rev-vdW-DF2 predicts that Ge7Se5SnTe3 (Pm) has a shortest distance from Se to its first shell of neighbours of 2.558 Å and a longest distance from Se to its first shell of neighbours of 2.786 Å.

GFN1-xTB (tight binding) gives GaP (R-3m) a shear modulus (Hill average) of 32.55 GPa, a Young's modulus (Hill average) of 82.63 GPa, an elastic constant C11 of 93.72 GPa, an elastic constant C12 of 34.89 GPa, an elastic constant C13 of 35.02 GPa and an elastic constant C33 of 151.8 GPa. Experiment gives GaP (F-43m) a shear modulus of 56.5 GPa and a Young's modulus of 142 GPa.

GGA-PBEsol gives TiCrN2 (Pmm2) a formation energy of -1.3 eV per atom.

GGA-PBEsol predicts that O4RuTi (Pmn21) has a largest spin moment on one atom of 0.038 μB.

GGA-PBEsol gives pyrite-type MgTe2 (under biaxial strain of +3% in the (111) plane) a lowest optical phonon at the zone centre (negative if imaginary) of 51.92 cm⁻¹.

GGA-PBE gives cubic BaO3Zr (under biaxial strain of +3% in the (001) plane) an energy relative to the unstrained cell of 24.55 meV/atom and a mean in-plane stress, positive in tension of 8.315 GPa.

mBJ predicts that ZnGeTi2O6 (R3) (-2% biaxial strain in the (0001) plane) has a hole mass (harmonic mean over directions) of 2.303 m_e.

LAK predicts that Bi2Se3 (R-3m) (remark: doubtful: it includes the strain energy of another functional's geometry) has a formation energy of 0.3 eV per atom. In the lab, it shows a formation enthalpy of -140.2 kJ/mol (298 K).

SevenNet-l3i5 (machine-learned potential) predicts that AgCrO2 (C2/m) (under biaxial strain of -0.75% in the (010) plane) (remark: doubtful) has an energy relative to the unstrained cell of 1.141 meV/atom and a mean in-plane stress, positive in tension of -1.940 GPa.

GGA-PBEsol predicts that Al2Au (I4/mcm) (under 9 GPa pressure) has a lattice constant a of 6.066 Å, a lattice constant c of 5.232 Å, a density of 8.657 g/cm³, a mean distance to the nearest neighbour of 2.581 Å and a mean distance from the Au site to its 10 nearest neighbours of 2.648 Å. Measurements on Al2Au (C1, Fm-3m) at ambient pressure find a density of 7.5 g/cm³.

r²SCAN gives O6PbSn2Sr (Fm-3m) a shear modulus (Hill average) of 96.89 GPa, a Young's modulus (Hill average) of 244.0 GPa and an energy relative to the I-42m structure of 25.99 meV/atom.

HSE06@PBE predicts that Hg6S2Se3Te (P2) has a calculated band gap of 1.2 eV.

r²SCAN predicts that chalcopyrite MgN2Si (under biaxial strain of -1.2% in the (001) plane) has an energy relative to the unstrained cell of 1.883 meV/atom and a mean in-plane stress, positive in tension of -2.315 GPa.

GGA-PBE gives 2H-SZn (+2% (10-10) biaxial strain, out-of-plane dimension fixed) a calculated band gap of 1.8 eV. Experimentally, unstrained SZn (2H, P63mc) has a band gap of 3.91 eV (2 K, gap at Gamma).

r²SCAN predicts that stannite-type Cu2GeTe4Zn (under biaxial strain of -0.5% in the (001) plane) has a lattice constant a of 5.995 Å, a lattice constant c of 12.05 Å, a density of 5.945 g/cm³, a mean distance to the nearest neighbour of 2.576 Å, a shortest distance from Zn to its first shell of neighbours of 2.662 Å and a longest distance from Zn to its first shell of neighbours of 2.662 Å. As measured, unstrained Cu2GeTe4Zn (I-42m) has a = 5.954 Å (reported as stannite, Cu/Zn disorder likely, X-ray diffraction). As measured, unstrained Cu2GeTe4Zn (stannite, I-42m) has a density of 6.067 g/cm³ (300 K, X-ray).

PBE+U gives Na4VNi3O8 (R-3m) a net magnetic moment of 0.3 μB per atom.

GFN1-xTB (tight binding) gives AlGaIn2N4 (I-4) a volume of 15 Å³ per atom.

PET-OMat-S (machine-learned potential) predicts that Ca2TiMnO6 (P4/mmm) (remark: not the ground state) has a bulk modulus of 156 GPa.

HSE03 gives Ge5Si9 (R3m) (under biaxial strain of +1% in the (10-10) plane) a calculated band gap of 0.6 eV.

LDA predicts that C3Sn5 (P-43m) has a lowest optical phonon at the zone centre (negative if imaginary) of 86.20 cm⁻¹.

GGA-PBE predicts that CdV2O6 (C2/m) (on the lattice of ZnV2O6) has a mean electron effective mass of 5.65 electron masses.

PET-OMat-S (machine-learned potential) predicts that ordered GaAs0.5Sb0.5 (P-4m2) (under 1 GPa pressure) has a volume of 26 Å³ per atom.

PBE+U predicts that Co2O6PbZr (P4/mmm) (lattice fixed to that of BaCo2ZrO6) (remark: doubtful) has a net magnetic moment of 0.4 μB per atom.

PET-OMat-S (machine-learned potential) gives InGaPAs (Pm) (-1.5% biaxial strain in the (100) plane) a volume of 25 Å³ per atom.

GGA-PBEsol gives BIr3Li3Zr2 (R3m) a lattice constant a of 5.685 Å, a lattice constant c of 13.27 Å, a density of 10.60 g/cm³ and a mean distance to the nearest neighbour of 2.223 Å.

GGA-PBEsol predicts that Cl2In (Pnna) has a lowest optical phonon at the zone centre (negative if imaginary) of 14.43 cm⁻¹.

PBE0 gives SSeW (P-6m2) (under biaxial strain of -3% in the (0001) plane) a calculated band gap of 2.1 eV. In experiments on SSeW (P3m1), the optical gap is 1.9 eV (film, 1 layer, 0 K, photoluminescence).

GGA-PBE predicts that ordered ReSe1.5Te0.5 (P3m1) (lattice fixed to that of W2Se3Te) has a net magnetic moment of 0.1 μB per atom.

r²SCAN gives beta-N2SZr2 a hole mass (harmonic mean over directions) of 0.479 m_e.

PET-MAD-S 1.6+D3(BJ) (machine-learned potential) gives GeSc2Se2Te2 (Imm2) (under biaxial strain of -2% in the (001) plane) a volume of 25 Å³ per atom.

GGA-PBE predicts that ordered AlP0.75As0.25 (Amm2) has a lattice constant a of 3.933 Å, a lattice constant b of 7.865 Å, a lattice constant c of 11.12 Å, a density of 2.663 g/cm³ and a mean distance to the nearest neighbour of 2.395 Å.

LDA gives rock-salt InN (Fm-3m) a bulk modulus of 189 GPa. In the lab, it shows a bulk modulus of 170 GPa (rocksalt).